Computed values

beta-manganese dioxide, uniaxially strained by +2.25% along [110] by DFT (PBEsol) -> volume 9 Å³ per atom [experiment: unstrained MnO2 (P42/mnm): volume = 9.21 Å³/atom (diffraction)]
trigonal Al$_6$AsSb$_5$ (P3m1) by SevenNet-0 (machine-learned potential) -> volume 29 Å³ per atom
WTiO4 (Pmmm), +1.5% biaxial strain in the (100) plane by DFT (PBEsol) -> volume 11 Å³ per atom
orthorhombic AlB$_3$N$_4$ (Pmm2), under 2 GPa by CHGNet 0.3.0+D3(BJ) (machine-learned potential) -> volume 9 Å³ per atom
orthorhombic TaRe$_2$Mo$_2$P$_5$ (Amm2) by PET-OMat-S (machine-learned potential) -> volume 15 Å³ per atom
tetragonal BST50 (P4/mmm), (001) biaxial strain, ε = -1.5% by DFT (LDA) -> volume 12 Å³ per atom
B2 TiPt (Pm$\bar{3}$m) by DFT (r2SCAN) -> volume 16 Å³ per atom [experiment: volume = 16.26 Å³/atom (diffraction)]
wurtzite gallium phosphide (P6$_3$mc) by DFT (r2SCAN) -> volume 20 Å³ per atom [experiment: GaP (F-43m): volume = 20.24 Å³/atom (diffraction)]
CuAl2 (P-3m1) by DFT (PBEsol) -> volume 14 Å³ per atom [experiment: CuAl2 (I4/mcm): volume = 14.96 Å³/atom (diffraction)]
SmPd2Ga2 (I4/mmm) by SevenNet-l3i5 (machine-learned potential) (remark: doubtful: it relaxed to a cell whose proportions differ from the given one's by over 8%) -> volume 19 Å³ per atom [experiment: volume = 18.52 Å³/atom (298 K, diffraction)]
tetragonal Pb$_5$STe$_4$ (I4/mmm), under 2 GPa by DFT (PBE) -> volume 32 Å³ per atom
monoclinic PtNi$_7$Si$_8$ (Cm), uniaxially strained by +1.5% along [010] by GFN1-xTB (tight binding) (remark: doubtful: it relaxed to a cell whose proportions differ from the given one's by over 8%) -> volume 14 Å³ per atom
Mg2Zn5O7 (R3m), at 12 GPa by DFT (LDA) -> volume 11 Å³ per atom
monoclinic Zr$_2$NbCN$_2$ (Pm) by rVV10 -> volume 13 Å³ per atom
hexagonal BaSn$_5$ (P6/mmm) by DFT (r2SCAN) -> volume 30 Å³ per atom
Pb2AsTaO6 (Amm2) by DFT (PBEsol) -> volume 15 Å³ per atom